Calculated properties

MgPtAu₄Sc₂O₈ (space group C2/m) by r2SCAN => density 9.56 g/cm³, energy relative to competing phases 22 meV/atom, cohesive energy 4.98 eV per atom
KNa₁₁BiNb₃O₁₆ (space group Cm) by r2SCAN => V/N 12.8 Å^3/atom
NiNb₃F₁₈ (space group R3̄) by r2SCAN+rVV10 => V/N 13.0 Å^3/atom
W₅Mo₂Te₁₄ (space group Ama2) by r2SCAN+rVV10 => E_f -0.13 eV per atom
(210)-oriented ordered Cd₀.₅Zn₀.₅As₂ surface (space group P2₁/c) by r2SCAN => E_surf 0.45 J m⁻²
(011̄2)-oriented LiBa₃SbO₆ surface (space group R3̄c) by r2SCAN (remark: may be polar) => E_surf 0.99 J m⁻²
LaCo₂B₂ (space group I4/mmm) by r2SCAN => E_f -0.44 eV per atom
SiTe4O4F20 (space group I-4), (110) surface by r2SCAN+rVV10 => E_surf 0.06 J m⁻²
Tl₂TiF₆ (space group P3̄m1) by PBEsol => E_f -2.74 eV per atom
Ca₂MoRe₂O₁₂ (space group C2/c) by r2SCAN (remark: with most of the surface rearranged) => weighted surface energy of the Wulff shape 0.33 J m⁻², largest {hkl} Wulff area fraction 33 %, flatness of the crystal's equilibrium form 1.41, elongation of the Wulff polyhedron 1.03, sphericity of the Wulff shape 0.89, formation energy of a 5 nm nanoparticle -2.307 eV per atom
LiTeOF₅ (space group P1) by r2SCAN => hole self-trapping energy 1.52 eV, position of the hole polaron level relative to the valence band edge 3.14 eV
Au₂SnWO₆ (space group C2) by r2SCAN => modulus of rigidity (G) 23 GPa, Young's modulus E 61 GPa
SrLaMgHfO₅F (space group P2₁) by r2SCAN+U, scaled to measurement => Mn²⁺ luminescence energy from r2SCAN+U 1.59 eV
YMoS₃ (space group P3̄1m), neutral vacant Mo site (Va(Mo)) by r2SCAN => change in total cell magnetization due to one vacancy 0.00 μB
ScVO₄ (space group C2/m) by r2SCAN+rVV10 => V/N 13.1 Å^3/atom; vs measured: ScVO4 (I41/amd): volume 11.72 Å³/atom (diffraction)
NaSrPd6Si (space group F-43m), (111) surface by r2SCAN => E_surf 1.14 J m⁻²
SrSnTe2 (space group Pm) by r2SCAN => E_f -1.14 eV per atom
Mg₁₀GeTe₁₂ (space group P3) by r2SCAN+rVV10 => magnetization M 0.00 μ_B/atom
Ba₂HoInSe₅ (space group Cmc2₁) by r2SCAN+rVV10 (remark: 4f levels left out) => calculated VBM–CBM gap 1.59 eV
LiInO₂ (space group I4₁/amd) by r2SCAN => density 5.86 g/cm³, energy relative to competing phases -42 meV/atom, cohesive energy 4.36 eV per atom
15R-ZnS (space group R3m) by HSE06 => calculated VBM–CBM gap 3.43 eV; vs measured: ZnS (β (cubic)): band gap 3.6 eV (direct)
KCuZnTiSe₃S (space group P1) by r2SCAN => bulk elastic modulus 19 GPa
(100)-oriented NaCuZnSiS₄ surface (space group I4̄) by r2SCAN => E_surf 0.41 J m⁻²
(100)-oriented Cs₂PtTe₂ surface (space group Immm) by r2SCAN+rVV10 => E_surf 0.45 J m⁻²